First-principles data

[DFT (PBE)] NiB, (001) film, about 9 Å thick, with C for the outermost B: work function = 5.10 eV
[DFT (PBEsol)] TiTaSi4 (space group F222): mean atomic volume = 14.1 Å3/atom
[PW91] stannite Cu2HgSnSe4 (space group I-42m), neutral Se vacancy, 32-atom cell: theoretical HOMO-LUMO gap = 0.000 eV
[revPBE] PdPtSi2 (space group Pmn2_1, orthorhombic), (1 0 0) surface, 5.4 Å thick layer: electronic DOS in a window of about ±0.2 eV centered on the Fermi energy = 0.416 states/eV per atom
[PBE+D3(BJ)] antimony trisulfide (space group C2/m, monoclinic): mean atomic volume = 23.8 Å3/atom [experiment: Sb2S3 (Pnma): volume = 24.38 Å³/atom (293 K, diffraction)]
[DFT (PBEsol)] 2H-molybdenum disulfide, Mo-site Fe (Fe_{Mo}), substitution level 1/8: net magnetic moment of the simulation cell (spin only) = 2 μB, maximum local spin moment = 1.898 μB
[LAK] Li3GaAl2O6 (space group C2/m), Pb substituting for Al, 1 in 6: theoretical widest band gap in the vicinity of the Fermi level = 2.365 eV, theoretical HOMO-LUMO gap = 0.564 eV
[HSE03] Mn2ZnS3 (space group Immm, orthorhombic), (0 0 1) surface, 5.3 Å thick layer (remark: not the ground state): maximum local spin moment = 4.317 μB
[DFT (PBEsol)] ordered Ta0.5Nb0.5C (space group P-6m2, hexagonal): a-axis lattice constant = 3.676 angstrom, unit-cell parameter c = 4.394 angstrom
[PBE+D3(BJ)] BiSb3Te6 (space group R3m, rhombohedral), Te-site P (P_{Te}) (site 4 of 6), P doping level: 5.56%: a-axis lattice constant = 4.235 angstrom, unit-cell parameter c = 59.74 angstrom, ⟨dNN⟩ (dopant site, 3-fold coordination) = 2.655 angstrom, atomic volume change ΔΩ/Ω0 = -2.100 %
[SCAN] beta-silicon nitride: theoretical widest band gap in the vicinity of the Fermi level = 4.968 eV, theoretical HOMO-LUMO gap = 4.968 eV [experiment: Si3N4 (amorphous): band gap = 5.0 eV (approximate value)]
[AM05] B1 zirconium nitride, Zr-site Hf (Hf_{Zr}), substitution level 1/16 (remark: doubtful: it includes the strain energy of another functional's geometry): substitution energy = -0.07 eV
[DFT (PBE)] titanium dioxide-II (space group Pbcn, orthorhombic), (1 0 0) surface, 6.9 Å thick layer: electron affinity (EA) = 5.30 eV [experiment: TiO2 (rutile, P42/mnm): electron affinity = 4 eV (single crystal, derived from Au barrier height, assuming effective mass 9 m0, Au Schottky barrier)]
[MACE-MPA-0 (machine-learned potential)] IrCoGe2 (space group P2_1, monoclinic), (0 0 1) surface, 14.4 Å thick layer: specific surface energy = 1.11 J m-2
[DFT (PBE)] ZrTaNbGa9 (space group Cm, monoclinic) (remark: doubtful: it includes the strain energy of another functional's geometry): E_mix (ref. ZrTa2Ga9 and ZrNb2Ga9, both C2/m) = -0.478 meV per atom
[PET-OMAD-S (machine-learned potential)] ScAlSb2 (space group R3m), (11-20) surface, 8.9 Å film (remark: doubtful: the cells may differ in a second way, such as a distortion that only some of them made, so their differences needn't come from the stated change): specific surface energy = 0.32 J m-2
[DFT-LDA] TiNiCu (space group I4mm, tetragonal), (1 1 0) surface, 6.5 Å thick layer: mean NN distance = 2.428 angstrom, extent of the slab's atomic coordinates along the surface normal = 4.402 angstrom, shortest interatomic distance = 2.342 angstrom
[DFT (PBE)] Ti2VSnS4Se4, nanosheet: net magnetic moment μ = 0.09 μB/atom
[DFT (PBEsol)] CrAsS4, sheet (remark: not the ground state): maximum local spin moment = 2.631 μB
[r²SCAN+rVV10] Mn4CoIr3Si4 (space group Pm, monoclinic) (remark: doubtful: it includes the strain energy of another functional's geometry): E_mix (ref. MnCoSi and MnIrSi, both Pnma) = 6.489 meV per atom
[DFT (PBEsol)] MoRu2Co (space group P4/mmm, tetragonal): electronic DOS in a window of about ±0.4 eV centered on the Fermi energy = 0.862 states/eV per atom
[PET-OMat-S (machine-learned potential)] hcp aluminum, (10-10) surface, 9.9 Å thick layer: specific surface energy = 0.73 J m-2 [experiment: Al (Fm-3m): mean surface energy = 1.14 J/m² (in ultra high vacuum or helium)]
[DFT (r2SCAN)] Ga3AlAs2P2 (space group Cm): a-axis lattice constant = 13.04 angstrom, lattice constant b = 3.936 angstrom, unit-cell parameter c = 6.813 angstrom, theoretical density = 4.320 g cm⁻³, mean NN distance = 2.387 angstrom, angle β between the conventional lattice vectors a and c = 100.1 deg
[DFT (PBEsol)] GaAlO3, (100) surface slab, roughly 12 angstroms thick, using the ordered phase's crystallographic axes: a-axis lattice constant = 2.963 angstrom, lattice constant b = 5.728 angstrom, mean NN distance = 1.844 angstrom, thickness between the outermost atoms = 9.843 angstrom
[DFT (r2SCAN)] SnSi4C3Ge2 (space group P3m1, trigonal): electronic DOS in a window of about ±0.4 eV centered on the Fermi energy = 0.147 states/eV per atom
[DFT (PBEsol)] In6Ga6AsP2Sb9 (space group P1, triclinic): E_mix (ref. In2Ga2AsSb3 and In2Ga2PSb3, both Cm) = 0.093 meV per atom
[DFT (r2SCAN)] CaRh2 (space group Fd-3m): a-axis lattice constant = 7.502 angstrom [experiment: a = 7.525 Å (experimental value quoted from Wood and Compton)]
[DFT-LDA] manganese molybdate (space group P2/c, monoclinic), (0 0 1) surface, 7.1 Å thick layer (remark: not the ground state): specific surface energy = 1.53 J m-2
[DFT (r2SCAN)] RuNiGe2 (space group Pmn2_1, orthorhombic), Ru-site Ir (Ir_{Ru}), substitution level 1/8: substitution energy = 0.02 eV
[DFT-LDA] ordered Ta0.5Nb0.5Sb (space group Imm2, orthorhombic), (1 0 0) surface, 5.5 Å thick layer: work function = 4.49 eV
[HSE06@PBE] silica (space group Ima2, orthorhombic), neutral Si-site vacancy (V_{Si}), cell size N_atoms = 36: theoretical widest band gap in the vicinity of the Fermi level = 3.648 eV, theoretical HOMO-LUMO gap = 1.041 eV, net magnetic moment of the simulation cell (spin only) = 4 μB, maximum local spin moment = 0.545 μB [experiment: undoped SiO2 (quartz, P3121): band gap = 9.0 eV (approximate)]
[DFT (PBE)] As4P3I3, nanosheet: a-axis lattice constant = 3.838 angstrom, lattice constant b = 9.008 angstrom, mean NN distance = 2.541 angstrom, thickness between the outermost atoms = 6.126 angstrom, As–neighbour distance averaged over the 3 closest atoms = 2.510 angstrom